formula & space group & case & theory & remark & result & experiment \\
\hline
TlAlPAs & Pm & (010) facet, d$_{slab}$ = 6.2 Å & HSE06+D3(BJ) & - & computed smallest valence-to-conduction band gap at the same k-point 1.488 eV & - \\
Si$_{2}$CGe & Cm & point defect $\mathrm{V_{Ge}}^{0}$ (site 3 of 3), relative to the pure elements, supercell of 36 atoms & PBE+D3(BJ) & doubtful: it includes the strain energy of another functional's geometry & E$_{form}$ 0.7 eV & - \\
La$_{2}$CaSnO$_{6}$ & R$\bar{3}$ & point defect $\mathrm{Bi_{Sn}}$, site fraction 1/4 & GGA-PBE & - & substitutional energy 2.9 eV & - \\
PbO & P4/nmm & 2D slab, 2-layer & r²SCAN+rVV10 & - & E$_{vac}$ − E$_{VBM}$ 4.5 eV & - \\
In4AlP3As2 & Cm & (010) surface, 4.2 Å film & GGA-PBEsol & - & E$_{vac}$ − E$_{VBM}$ 5.4 eV & - \\
InSe & Pnnm & - & MACE-MPA-0 (machine-learned potential) & - & V/N 29 Å^3/atom & - \\
LaY$_{3}$Al$_{4}$O$_{12}$ & Im$\bar{3}$m & - & GGA-PBE & - & enthalpy of formation -3.2 eV/atom & - \\
Pt$_{2}$GeSi & P2$_{1}$/c & - & GGA-PBEsol & - & enthalpy of formation -0.6 eV/atom & - \\
TiNbSi4 & F222 & neutral Ti vacancy, 36-atom cell & r²SCAN & - & density of electronic states g(E) within roughly 0.4 eV on either side of the Fermi level 0.295 states/eV per atom & - \\
LiAg3Br4 & C2/m & - & PBE0@PBE & - & computed smallest valence-to-conduction band gap at the same k-point 3.303 eV & - \\
In & Im-3m & (001) surface, 7.4 Å film & GGA-PBEsol & doubtful & density of electronic states g(E) within roughly 0.2 eV on either side of the Fermi level 0.344 states/eV per atom & - \\
VWCN & R3m & (11-20) surface, 9.0 Å film & GGA-PBEsol & - & nearest-neighbor distance averaged over all atoms 1.984 angstrom; slab thickness between the outermost nuclei 7.779 angstrom; shortest interatomic contact 1.891 angstrom & - \\
NbSSe & P$\bar{3}$m1 & point defect $\mathrm{W_{Nb}}$, site fraction 1/8 & GGA-PBEsol & doubtful & density of electronic states g(E) within roughly 0.4 eV on either side of the Fermi level 0.631 states/eV per atom & - \\
γ-ZnCl$_{2}$ & - & - & vdW-DF-cx & - & computed smallest valence-to-conduction band gap at the same k-point 3.866 eV & - \\
TaWMo$_{2}$ & Fm$\bar{3}$m & - & PET-OMAD-S (machine-learned potential) & - & V/N 16 Å^3/atom & - \\
chalcopyrite CuGaSe$_{2}$ & - & - & PET-OMAD-S (machine-learned potential) & - & V/N 21 Å^3/atom & volume = 21.76 Å³/atom (293 K, diffraction) \\